DFT results

At the DFT (r2SCAN) level, zinc blende CdS shows a Poisson's ratio (Voigt–Reuss–Hill average) of 0.373, an aggregate compressional wave velocity V_P of 4.214 km/s, an aggregate shear-wave velocity V_S of 1.898 km/s and a Debye temperature (elastic) of 217.0 K. When CdS (P63mc) is measured, the Poisson's ratio is 0.364 (isotropic average of measured elastic constants), the transverse speed of sound is 1.8 km/s (300 K) and the Debye temperature is 216 K (calorimetric, low-temperature limit, T = 0; Mn impurity present). When CdS (wurtzite, P63mc) is measured, the longitudinal speed of sound is 4.24 km/s.
According to PW91, SrZn2P2 in P-3m1 has a calculated bandgap of 0.81 eV. Experiment gives it a band gap of 1.7 eV (powder, diffuse reflectance).
At the hybrid DFT (HSE06) level, BaCaTi2O6 in Fm-3m (in the BaSrTi2O6 lattice) shows a calculated direct gap E_g,dir of 3.161 eV.
According to CHGNet 0.3.0 (machine-learned potential), CaAl2Si2-type BaCd2As2 in P-3m1 has an elastic tensor component C44 of 5.98 GPa, a Poisson's ratio (Voigt–Reuss–Hill average) of 0.439, an aggregate compressional wave velocity V_P of 2.552 km/s, an aggregate shear-wave velocity V_S of 0.839 km/s and a Debye temperature (elastic) of 92.67 K.
According to SevenNet-l3i5 (machine-learned potential), ScTaO4 in P-1 (under uniaxial strain of +1.5% in the [100] direction) has a strain energy of 1.681 meV/atom and a stress along the uniaxial loading direction (positive for tension) of 3.229 GPa.
At the PBE+D4 level, cubic LaAlO3 in Pm-3m ((111) biaxial strain, ε = +1%) shows a strain energy of 2.838 meV/atom and a mean in-plane stress σ_∥ (positive = tensile) of 4.446 GPa.
At the RPBE level, Heusler Ru2FeSi (in the Ru2GeSi lattice) shows a mean carrier speed at the Fermi energy of 3.358 10⁵ m/s, a spin polarization near E_F of 66.72 % and a maximum site-projected spin moment of 3.065 μ_B. In experiments on unstrained Ru2FeSi (Heusler, L21/B2, Fm-3m), the ordered moment is 3.7 μB (for Fe, 4.2 K).
According to RPBE, In2GaSb3 in P3m1 (remark: doubtful) has an electronic density of states near the Fermi level (within about 0.2 eV) of 0.028 states/eV per atom.
According to r²SCAN+D3(BJ), Se in P3_121 ((0001) biaxial strain, ε = +3%) has a strain energy of 1.255 meV/atom and a mean in-plane stress σ_∥ (positive = tensile) of 0.527 GPa.
At the PW91 level, Hf3Ni in P6_3/mmc (pressurized to 5 GPa) shows a calculated bandgap of 0.00 eV.
At the DFT (PBEsol) level, Ga2NAs in P3m1 shows an atomic volume of 16.6 Å³/atom.
According to CHGNet 0.3.0 (machine-learned potential), B2 YAu in Pm-3m has a bulk modulus of 77 GPa.
At the PET-OMat-S (machine-learned potential) level, CuPt-type GaAs0.5Sb0.5 shows a softest optical mode frequency at q = 0 (negative if unstable) of 49.82 cm-1.
According to PET-OMAD-S (machine-learned potential), MgSiN2 in R3m (remark: without LO-TO splitting) has a highest phonon wavenumber at q = 0 (without LO–TO splitting) of 1029 cm-1. Measurements on MgSiN2 (wurtzite-derived orthorhombic, Pna21) find a highest zone-centre phonon of 1026 cm⁻¹ (powder, Raman).
At the DFT (PBE) level, Ag9InSn2 in P-6m2 ((11-20) biaxial strain, ε = +2.4%) shows a lattice parameter a of 3.131 Å, a c-axis lattice parameter of 29.50 Å, a mass density of 9.010 g cm⁻³, a ⟨d_NN⟩ of 2.947 Å, a shortest Ag nearest-neighbour distance of 2.923 Å and a longest Ag–neighbour distance in the first coordination sphere of 3.193 Å.
At the DFT (PBE) level, CaCdFe4O8 in R3m shows a heat of formation of -1.41 eV/atom.
According to PET-MAD-S 1.6 (machine-learned potential), WTiO4 in Cmmm (under uniaxial strain of +2% in the [001] direction) has a strain energy of 3.637 meV/atom and a stress along the uniaxial loading direction (positive for tension) of 5.128 GPa.
At the PET-MAD-S 1.6 (machine-learned potential) level, ZnHfO3 in R3c (remark: without LO-TO splitting) shows a highest phonon wavenumber at q = 0 (without LO–TO splitting) of 766 cm-1.
According to rigid-ion Morse (force field), ZrGe2SiO8 in Pmmm has a bulk modulus of 283 GPa.
According to PBE+D3(BJ), AlGa3B4N4Sb4 in P-6m2 has a mass density of 5.035 g cm⁻³, a ⟨d_NN⟩ of 2.011 Å, a lattice parameter a of 7.006 Å, a c-axis lattice parameter of 6.381 Å and a mean distance between the antimony site and the 3 closest atoms of 2.022 Å.
At the WC level, fluorite-type SnO2 (in the ZrO2 lattice) (remark: doubtful: the gap is so narrow that the bands may be crossed or inverted) shows a calculated bandgap of 0.05 eV. As measured, unstrained SnO2 (P42/mnm) has a band gap of 3.54 eV.
According to DFT (PBEsol), TiRu in P4/nmm has a calculated bandgap of 0.00 eV. In experiments on TiRu (B2, Pm-3m), the band gap is 0 eV (a metal, no gap).
According to GFN1-xTB (tight binding), ordered GaP0.75As0.25 in Amm2 has a Voigt–Reuss–Hill shear modulus of 35.61 GPa, a Hill Young's modulus E_H of 90.63 GPa, a Poisson's ratio (Voigt–Reuss–Hill average) of 0.273, a Vickers hardness predicted by an empirical model of 5.377 GPa, an aggregate compressional wave velocity V_P of 5.296 km/s and an aggregate shear-wave velocity V_S of 2.961 km/s.
According to DFT (PBE), Zn3O2S in Imm2 has a calculated bandgap of 0.48 eV.
At the SevenNet-0 (machine-learned potential) level, ordered Sn0.2Ge0.4Si0.4 in Cm ((001) biaxial strain, ε = +1.5%) shows an atomic volume of 24.7 Å³/atom.
At the PW91 level, ScInAl4N6 in Cm (remark: doubtful: it includes the strain energy of another functional's geometry) shows a heat of formation of -1.24 eV/atom.
According to GFN1-xTB (tight binding), Co2PtNiSi4 in Pm (+1% biaxial strain in the (010) plane) (remark: doubtful: it relaxed to a cell whose proportions differ from the given one's by over 8%) has a strain energy of 1.165 meV/atom and a mean in-plane stress σ_∥ (positive = tensile) of 1.554 GPa.
According to GW (G0W0 from PBE), ordered Zr0.5Ti0.5O2 in P-4m2 has a calculated bandgap of 3.88 eV. As measured, Zr0.5Ti0.5O2 (alloy, Pbcn) has a band gap of 3.65 eV (diffuse reflectance at room temperature).
According to DFT (PBEsol), CaMgTi2O6 in Imm2 has a hole conductivity effective mass (directional harmonic mean) of 0.965 mₑ.
According to bond-order (force field), Cd2SeTe in R3m (+2% biaxial strain in the (0001) plane) has a softest optical mode frequency at q = 0 (negative if unstable) of 56.79 cm-1.
According to DFT (r2SCAN), NbMoN2 in P-3m1 (under uniaxial strain of +2% in the [0001] direction) has an electronic density of states near the Fermi level (within about 0.2 eV) of 0.400 states/eV per atom.
According to DFT (PBEsol), Li2NbOsO6 in R3 (remark: doubtful: it includes the strain energy of another functional's geometry) has a heat of formation of -1.99 eV/atom.